Calculated properties

FePtPdNi (No. 47), (100) biaxial strain, ε = +2.4% | DFT-PBEsol | net magnetization: 1.16 μ_B/atom
Mn3GaN (Pm-3m), -0.8% biaxial strain in the (001) plane | PET-OMat-S (machine-learned potential) | energy difference ΔE with respect to the unstrained lattice: 1.370 meV atom⁻¹ | average in-plane normal stress (+ tensile, − compressive): -2.685 GPa
ReMoO6 (No. 191), (10-10) biaxial strain, ε = +2% | DFT-PBE (remark: doubtful) | density of states within about 0.4 eV of the Fermi energy: 0.237 states/eV per atom
Zn6SSe5 (No. 8) | vdW-DF-cx+U | hole effective mass (harmonic mean over directions): 0.317 m0
rhombohedral lanthanum ferrite, spin polarisation off | WC | density of states within about 0.2 eV of the Fermi energy: 1.207 states/eV per atom
Al6Te3SeS2, isolated sheet | DFT-PBEsol (remark: doubtful) | valence band maximum below the vacuum level: 5.42 eV
SrZn13 (No. 226), (001) biaxial strain, ε = -3% | MACE-MPA-0 (machine-learned potential) | volume per atom: 15.9 Å3/atom; vs observed: unstrained SrZn13 (Fm-3c): volume = 16.37 Å³/atom (diffraction)
2H delafossite silver aluminate, +1.5% (0001) biaxial strain, out-of-plane dimension fixed | HSE06@PBE | theoretical Eg (direct): 4.258 eV
Re2Te3S, isolated sheet, in the W2Te3S lattice | DFT (LDA) (remark: doubtful) | workfunction: 4.69 eV
InAlSb2 (Cm), +2% uniaxial strain along [001] | MACE-MPA-0 (machine-learned potential) | energy difference ΔE with respect to the unstrained lattice: 2.038 meV atom⁻¹ | uniaxial stress (tension positive): 1.007 GPa
TaCo2Al (No. 123) | DFT-PBEsol | ΔHf: -0.36 eV atom⁻¹
Ge3Si7 (Imm2) | PBEsol0 | theoretical Eg (direct): 1.578 eV